DFT results

orthorhombic Hf3Sc3Rh4In6 in Amm2
functional: DFT (r2SCAN)
cell volume per atom: 19.6 Å3/atom

cubic Pd3In in Pm-3m, -0.8% uniaxial strain along [111]
functional: DFT (r2SCAN)
cell volume per atom: 16.0 Å3/atom

orthorhombic TiSn3O8 in Immm, +2% biaxial strain in the (001) plane
functional: hybrid DFT (HSE06)
cell volume per atom: 12.0 Å3/atom

tetragonal MgIn2 in I4/mmm
functional: DFT (PBEsol)
cell volume per atom: 23.5 Å3/atom

trigonal MgZn5S4Se2 in P3m1, at 4 GPa
functional: DFT (r2SCAN)
cell volume per atom: 20.0 Å3/atom

rhombohedral NaBrF6 in R-3m
functional: hybrid DFT (HSE06)
cell volume per atom: 15.8 Å3/atom

trigonal Si3GeSn2 in P3m1, -3% biaxial strain in the (0001) plane
functional: PET-OMat-S (machine-learned potential)
cell volume per atom: 24.8 Å3/atom

monoclinic ordered Zr0.5Ti0.5O2 in P2_1
functional: rigid-ion Morse (force field)
remark: doubtful
cell volume per atom: 10.7 Å3/atom

InS in I4/mmm
functional: hybrid DFT (HSE06)
cell volume per atom: 22.2 Å3/atom
measured: InS (Pnnm): volume = 23.29 Å³/atom (diffraction)

tetragonal FePt3Zn2 in P4/mmm
functional: SOGGA
cell volume per atom: 13.8 Å3/atom

monoclinic S in P2_1/c, at 1.5 GPa
functional: HSE06+D3
cell volume per atom: 24.0 Å3/atom
measured: S (Fddd) at ambient pressure: volume = 26.15 Å³/atom (293 K, diffraction)

tetragonal PtNi2Si in I-4m2
functional: MACE-MPA-0 (machine-learned potential)
cell volume per atom: 12.1 Å3/atom

orthorhombic Cs2Mg2Zn6As3P3 in Fmm2, Fmm2 order with 57% unlike pairs
functional: hybrid DFT (HSE06)
cell volume per atom: 23.4 Å3/atom

NiAs-type ScTe
functional: PET-OMat-S (machine-learned potential)
cell volume per atom: 26.0 Å3/atom

orthorhombic CaFeRhP2 in F222, F222 order
functional: DFT (PBEsol)
remark: doubtful: it relaxed to a cell whose proportions differ from the given one's by over 8%
cell volume per atom: 14.6 Å3/atom

InSe in C2/m, -1% biaxial strain in the (100) plane
functional: r2SCAN+D3(BJ)
remark: doubtful: it relaxed to a cell whose proportions differ from the given one's by over 8%
cell volume per atom: 26.4 Å3/atom